DFT results

| Formula | Space group | System | Method | Remark | Volume [Å³/atom] | experiment |
|---|---|---|---|---|---|---|
| Br2 K1 Tl1 | P-3m1, trigonal | - | LDA | - | 33.0 | - |
| As2 Ba1 Ni1 Pd1 | I-4m2, tetragonal | - | vdW-DF | - | 23.0 | - |
| Hf1 Si1 Ti1 | P63/mmc, hexagonal | - | PBEsol | - | 16.2 | - |
| MgTiAgTl | F-43m | - | LDA | - | 18.0 | - |
| HfCo2 | Fd-3m | -1.5% biaxial strain in the (001) plane | PBEsol | - | 12.8 | unstrained HfCo2 (Fd-3m): volume 13.68 Å³/atom (diffraction) |
| Cu5 Mg3 O8 | Pm, monoclinic | - | PBE | - | 11.9 | - |
| TaN | P-62m | +3% biaxial strain in the (0001) plane | AM05 | - | 11.7 | unstrained TaN (P-62m): volume 11.34 Å³/atom (diffraction) |
| N7 Ti6 Zr1 | C2/m, monoclinic | biaxially strained by +0.8% in the (001) plane | PBEsol | - | 9.8 | - |
| C1 N2 Nb1 Ti2 | P3m1, trigonal | - | PBEsol | - | 9.9 | - |
| ordered Cs0.75Rb0.25 | Fm-3m, cubic | - | CHGNet 0.3.0 (machine-learned potential) | - | 106.0 | - |
| WC-type tungsten mononitride | - | - | AM05 | - | 10.1 | volume 10.23 Å³/atom (diffraction) |
| Cu1 F2 Li1 | P4/mmm, tetragonal | - | optB88-vdW | doubtful: it relaxed to a cell whose proportions differ from the given one's by over 8% | 10.8 | - |
| BiSb3Te6 | C2/m | - | PET-OMat-S+D3(BJ) (machine-learned potential) | - | 32.5 | - |
| As1 Bi3 O7 | P-1, triclinic | biaxially strained by -1% in the (001) plane | PBE | - | 14.6 | - |
| ordered SnSe0.5Te0.5 | Cm, monoclinic | uniaxial strain ε = -0.75% along [001] | MACE-MPA-0 (machine-learned potential) | - | 30.5 | - |
| Fe4 Sb2 Zr3 | P-62m, hexagonal | uniaxial strain ε = +1.5% along [11-20] | PBE | - | 17.2 | - |